With DFT (PBE), we obtain for δ-NbN a V/N of 10.9 Å³ per atom. In the lab, it shows a volume of 10.50 Å³/atom (diffraction).

With PET-MAD-S 1.6 (machine-learned potential), we obtain for ordered Al0.5Ga1.5O3 (Cm) a V/N of 10.2 Å³ per atom.

Calculations on Li6S2HCl (C2) with DFT (PBEsol) (remark: doubtful) yield a V/N of 17.0 Å³ per atom.

With SevenNet-0 (machine-learned potential), we obtain for ordered InGa0.5Al0.5O3 (Cm) ((001)-plane biaxial strain: -2%) a V/N of 11.8 Å³ per atom.

With vdW-DF-cx, we obtain for ordered Al0.5In0.5N (P-6m2) a V/N of 17.4 Å³ per atom.

With SevenNet-0 (machine-learned potential), we obtain for CePd2Si2 (I4/mmm) a V/N of 17.8 Å³ per atom.

With DFT (PBE), we obtain for TaVSe5 (Pm) a V/N of 34.3 Å³ per atom.

With DFT (PBEsol), we obtain for PdAuSn8 (C222) (+0.75% biaxial strain in the (001) plane) a V/N of 24.4 Å³ per atom.

Calculations on ordered Ge0.2Si0.8 (C2) with DFT (PBEsol) yield a V/N of 20.5 Å³ per atom.

Calculations on anatase-type SnO2 (I41/amd) with DFT (PBE) yield a V/N of 14.2 Å³ per atom. Experimentally, SnO2 (P42/mnm) has a volume of 11.91 Å³/atom (diffraction).

Calculations on TiCl2 (Fm-3m) with DFT (PBE) yield a V/N of 20.4 Å³ per atom.

With GFN1-xTB (tight binding), we obtain for B2AsN (P-4m2) a V/N of 9.6 Å³ per atom.

With DFT (PBE), we obtain for CoAg2Cu (R3m) (-3% uniaxial strain along [0001]) a V/N of 14.6 Å³ per atom.

Calculations on Na3VO4 (I-42m) with PET-MAD-S 1.6 (machine-learned potential) yield a V/N of 14.7 Å³ per atom.

Calculations on HfWO5 (Pm) (+1.2% uniaxial strain along [001]) with DFT (PBEsol) yield a V/N of 13.7 Å³ per atom.

With DFT (PBEsol), we obtain for EuPbTi2O6 (P4/mmm) a V/N of 11.9 Å³ per atom.

With LDA+U, we obtain for PbBi2TiO6 (R3) (+2% biaxial strain in the (0001) plane) a V/N of 14.6 Å³ per atom.

With MACE-MPA-0 (machine-learned potential), we obtain for B32 LiAl ((111)-plane biaxial strain: -1%) a V/N of 15.7 Å³ per atom.

With SCAN, we obtain for B2 CaTl a V/N of 27.8 Å³ per atom. Experimentally, CaTl (Pm-3m) has a volume of 28.47 Å³/atom (diffraction).

Calculations on B2 PtAl (Pm-3m) with DFT (PBEsol) yield a V/N of 14.4 Å³ per atom.

Calculations on CsCl-type MgAu with DFT (PBEsol) yield a V/N of 17.3 Å³ per atom. As measured, it has a volume of 17.31 Å³/atom (diffraction).

Calculations on ordered Hf0.5Zr0.5N (P-6m2) ((0001)-plane biaxial strain: -1.5%) with PET-MAD-S 1.6 (machine-learned potential) yield a V/N of 11.5 Å³ per atom.

With DFT (PBEsol), we obtain for KBaZrNbO6 (F-43m) a V/N of 13.7 Å³ per atom.

With DFT (PBEsol), we obtain for CuGaTe2 (R3m) a V/N of 26.9 Å³ per atom.